First-principles data

| Formula | Symmetry | Case | Method | Remark | Result | lab value |
|---|---|---|---|---|---|---|
| cobalt(II) antimonate (CoSb2O6) | P42/mnm | - | vdW-DF3-opt2 | - | theoretical E_gap 0.00 eV | optical gap = 1.82 eV (powder, UV-visible spectroscopy) |
| scandium orthoaluminate perovskite | Pnma | - | revPBE | - | polycrystalline shear modulus G 110 GPa; E (polycrystalline average) 278 GPa; isotropic transverse contraction ratio 0.261; elastic stiffness c11 404 GPa; elastic stiffness c12 136 GPa; elastic stiffness c13 116 GPa | shear modulus = 140 GPa (perovskite, isotropic aggregate) |
| CeRu2Si2 | I4/mmm | - | r2SCAN0 | in its own antiferromagnetic order | magnetization M 0.00 μ_B/atom | - |
| Heusler Mn2VGa | Fm-3m | - | MS2 | - | unit-cell parameter a 5.782 Å | a = 6.095 Å (diffraction) |
| defect chalcopyrite HgIn2Te4 | - | - | PBE0 | - | unit-cell parameter a 6.350 Å; lattice parameter c 12.540 Å | a = 6.186, c = 12.37 Å (defect chalcopyrite (uncertain), 298 K) |
| vanadyl molybdate (VMoO5) | P4/n | - | r²SCAN | - | unit-cell parameter a 6.592 Å; lattice parameter c 4.332 Å | a = 6.608, c = 4.265 Å |
| nickelous oxide (NiO) | Fm-3m | - | vdW-DF2 | without LO-TO splitting | highest phonon wavenumber at q = 0 (without LO–TO splitting) 305 1/cm | highest zone-centre phonon = 399 cm⁻¹ (at room temperature, by infrared reflectivity, on a single crystal) |
| chalcopyrite-type zinc silicon diphosphide | - | - | r2SCAN+D4 | - | heat of formation -0.41 eV atom⁻¹ | formation enthalpy = -0.321 eV/atom |
| monoclinic tungsten(IV) oxide | - | - | RPBE | - | μ_spin(W) 0.00 Bohr magnetons | - |
| zirconium tin carbide MAX phase | - | - | r2SCAN+D4 | - | cell volume per atom 18.0 Å³/atom | - |
| c-elemental silicon | - | at the r²SCAN equilibrium geometry | HSE06 with spin-orbit coupling | - | theoretical E_gap 1.12 eV | band gap = 1.1 eV (diamond structure, 0 K) |
| BiVO2(SeO3)2 | P21/c | - | BLYP | it relaxed far from the starting structure | unit-cell parameter a 7.844 Å; b lattice parameter 7.264 Å; lattice parameter c 40.134 Å; β angle 90.91 degrees | - |